{"compound": "Pt3SeS3Te2", "space_group": "P3m1, #156", "system": "under biaxial strain of +2.4% in the (0001) plane", "method": "r2SCAN+D3(BJ)", "lowest optical phonon frequency at Γ (imaginary shown as negative) [cm-1]": 33.69}
{"compound": "Cs2TlInBr4", "space_group": "P2/m", "method": "hybrid DFT (HSE06)", "E_form [eV per atom]": -1.40}
{"compound": "tetradymite (Bi2Te2S)", "space_group": "R-3m, #166", "system": "-1% uniaxial strain parallel to [11-20]", "method": "rVV10", "remark": "without LO-TO splitting", "highest Γ-point phonon frequency [cm-1]": 185}
{"compound": "strontium silver sulfide (SrAg2S2)", "space_group": "P-3m1, #164", "method": "MS1", "hole effective mass (harmonic mean over directions) [m_0]": 0.463}
{"compound": "Mg-Hf-Bi compound MgHfBi", "space_group": "P4/nmm, #129", "method": "DFT (r2SCAN)", "E_form [eV per atom]": -0.31}
{"compound": "A15 trivanadium silicide", "system": "-3% uniaxial strain parallel to [110]", "method": "hybrid DFT (HSE06)", "calculated band gap [eV]": 0.00, "experiment": "unstrained V3Si (Pm-3n): band gap = 0 eV (a metal, no gap)"}
{"compound": "mercury zinc sulfide (HgZn2S3)", "space_group": "C2, #5", "method": "DFT (r2SCAN)", "E_form [eV per atom]": -0.61}
{"compound": "SrGe3Si", "space_group": "I4mm, #107", "method": "hybrid DFT (HSE06)", "remark": "without LO-TO splitting", "highest Γ-point phonon frequency [cm-1]": 311}
{"compound": "Zn3Cd2In2S8", "space_group": "F222", "system": "-2.4% biaxial strain in the (001) plane", "method": "hybrid DFT (HSE06)", "mean atomic volume [Å³/atom]": 22.9}
{"compound": "Mg-Ti compound MgTi5", "space_group": "P-6m2, #187", "system": "under 10 GPa pressure", "method": "EAM (force field)", "mean atomic volume [Å³/atom]": 17.0}
{"compound": "Sc-Mn-Rh-Pt compound ScMnRhPt", "space_group": "F-43m, #216", "method": "hybrid DFT (HSE06)", "C44 [GPa]": 88.28, "largest atomic spin magnetic moment [μB]": 4.383, "ν_H": 0.377}
{"compound": "SrCo2GeP", "space_group": "I4mm, #107", "method": "r2SCAN+rVV10", "calculated band gap [eV]": 0.00}